Simulation summary

[r2SCAN+D3(BJ)+SOC] ordered AlP₀.₂₅As₀.₃₇₅Sb₀.₃₇₅ (Cm, #8), Sb-site Se (SeSb) (site 1 of 3), 1/12 substitution (remark: doubtful: it includes the strain energy of another functional's geometry): energy of substitution = -0.47 eV
[rVV10] Pt5S4Se6 (P-3m1), neutral Se-on-Pt antisite (site 1 of 3), 45-atom cell: density of electronic states g(E) within roughly 0.4 eV on either side of the Fermi level = 0.256 states/eV per atom
[r2SCAN meta-GGA] Cu₂GeTe₃ (Fdd2, #43), neutral Te vacancy defect (VTe) (site 3 of 3), cell size N_atoms = 24: density of electronic states g(E) within roughly 0.4 eV on either side of the Fermi level = 0.349 states/eV per atom
[HSEsol] GaRhMg₂ (P6₃/mmc, #194), neutral Rh on the Mg site (RhMg), cell size N_atoms = 32: density of electronic states g(E) within roughly 0.4 eV on either side of the Fermi level = 0.375 states/eV per atom
[DFT (PBEsol)] NiYb₂BaO₅, thin (100)-oriented layer, approx. thickness 7 Å, Pt instead of the outermost Ni: mean nearest-neighbour (NN) spacing = 2.133 Å, thickness between the outermost atoms = 6.266 Å, nearest-neighbor distance between a substituted site and the rest of the film = 2.050 Å
[HSE06 hybrid DFT] ordered In₀.₂₅Al₀.₇₅P₀.₅As₀.₅(112̄0) slab (R3m, #160), 10.0-Å-thick slab: calculated bandgap energy = 1.58 eV
[r2SCAN meta-GGA] YbAl3, (311) film, about 8 Å thick: density of electronic states g(E) within roughly 0.2 eV on either side of the Fermi level = 0.793 states/eV per atom
[DFT (PBEsol)] Fe₂GdB₂(100) slab (I4/mmm, #139), 3.6-Å-thick slab: mean nearest-neighbour (NN) spacing = 2.017 Å, film thickness (nucleus to nucleus) = 2.769 Å, min. internuclear distance = 1.731 Å
[HISS] NiNb₄P(101) slab (P4/mcc, #124), 3.8-Å-thick slab: density of electronic states g(E) within roughly 0.2 eV on either side of the Fermi level = 0.631 states/eV per atom
[SevenNet-0 (machine-learned potential)] Sc₁₀Ge₃Te₃ (P6̄2m, #189), neutral Sc on the Te site (ScTe), 32-atom supercell, referenced to the pure elements: energy of formation = 2.46 eV
[r2SCAN meta-GGA] Ca2Ir3AuGe4 (P-4m2), neutral Ca vacancy, 40-atom cell, from the pure elements: energy of formation = 3.57 eV
[DFT (PBEsol)] Mo₃TiS₂Se₆ (Cm, #8), S-site Bi (BiS) (next to 1 Mo and 2 Ti), 1/4 substitution: density of electronic states g(E) within roughly 0.4 eV on either side of the Fermi level = 0.319 states/eV per atom
[rev-vdW-DF2] tetragonal zircon BiVO4 (I41/amd), (100) surface, 7.3 Å film: electron affinity χ = 4.47 eV
[HISS] Sr2Pt5Ag5 (Pmmm), Cu substituting for Ag (12-fold site), 1 in 10: density of electronic states g(E) within roughly 0.4 eV on either side of the Fermi level = 0.253 states/eV per atom
[MS-PBEl] In2Al3P2As3 (Imm2), neutral Al-on-P antisite (next to 4 Al), 30-atom cell, from the pure elements (remark: doubtful: it includes the strain energy of another functional's geometry): energy of formation = 3.96 eV
[DFT (PBEsol)] CuIrSrO₅ (C2/c, #15), neutral O vacancy defect (VO) (site 2 of 3), 32-atom supercell, referenced to the pure elements (remark: doubtful): energy of formation = 2.03 eV
[r2SCAN+rVV10] MgTiAuAg (F-43m), (110) surface, 9.1 Å film: density of electronic states g(E) within roughly 0.2 eV on either side of the Fermi level = 0.746 states/eV per atom
[MACE-MPA-0 (machine-learned potential)] MnNb₂Si₂(100) slab (P4/mbm, #127), 6.3-Å-thick slab (remark: not the ground state): surface formation energy = 2.15 J/m^2
[r2SCAN meta-GGA] InHf₆N (R3̄, #148), N-site As (AsN), 1/4 substitution: density of electronic states g(E) within roughly 0.4 eV on either side of the Fermi level = 0.774 states/eV per atom
[optB88-vdW] MoNiO₄(110) slab (Cmcm, #63), 9.4-Å-thick slab (remark: doubtful): E_vac − E_VBM = 5.22 eV
[r2SCAN meta-GGA] SnZn₂AuSr (I4mm, #107): cell parameter a = 4.482 Å, c-axis length = 11.28 Å
[HSE06 hybrid DFT] ordered BaSe₀.₆S₀.₂Te₀.₂ (Cm, #8): calculated bandgap energy = 2.69 eV
[B3PW91] delafossite InAgO₂ (R3̄m, #166), In-site Zn (ZnIn), 1/7 substitution (remark: doubtful: the cells may be in different spin or electronic states, so their differences needn't come from the stated change): calculated widest gap in the density of states around EF = 1.577 eV, net spin magnetic moment per cell = 0.250 Bohr magnetons, largest local spin magnetic moment μ_spin = 0.027 Bohr magnetons [expt.: undoped InAgO2 (3-layer polytype, R-3m): band gap = 2.1 eV (powder, diffuse reflectance)]
[DFT (PBEsol)] ZnLaAs₂, thin (100)-oriented layer, with a thickness of about 8 Å, orientation given in the ordered crystal's own axes: workfunction = 3.86 eV
[LAK] CuSrSb (P6₃/mmc, #194): density of electronic states g(E) within roughly 0.4 eV on either side of the Fermi level = 0.181 states/eV per atom
[r2SCAN meta-GGA] NiHfGe(110) slab (F4̄3m, #216), 10.2-Å-thick slab: workfunction = 4.16 eV
[r2SCAN meta-GGA] Ga₂Pt₂Ca(100) slab (P4/nmm, #129), 4.1-Å-thick slab: workfunction = 3.76 eV
[DFT (PBEsol)] Sn₃TiSr(112̄0) slab (P6₃/mmc, #194), 3.5-Å-thick slab: surface formation energy = 1.15 J/m^2
[MS1] Mo₆CaTe₆ (P6̄, #174), neutral Ca on the Mo site (CaMo) (site 1 of 2), 26-atom supercell, referenced to the pure elements (remark: doubtful: it includes the strain energy of another functional's geometry): energy of formation = 0.57 eV
[LC-ωPBE] NbCl₃I (C2/m, #12): calculated widest gap in the density of states around EF = 7.057 eV, calculated HOMO-LUMO gap = 7.057 eV
[optPBE-vdW] Mg2HfZrNi4 (Cmmm): density of electronic states g(E) within roughly 0.4 eV on either side of the Fermi level = 0.735 states/eV per atom
[HSE06 hybrid DFT] chalcopyrite CdSiP₂: cell parameter a = 5.693 Å, c-axis length = 10.48 Å [expt.: a = 5.678, c = 10.431 Å (chalcopyrite, 298 K)]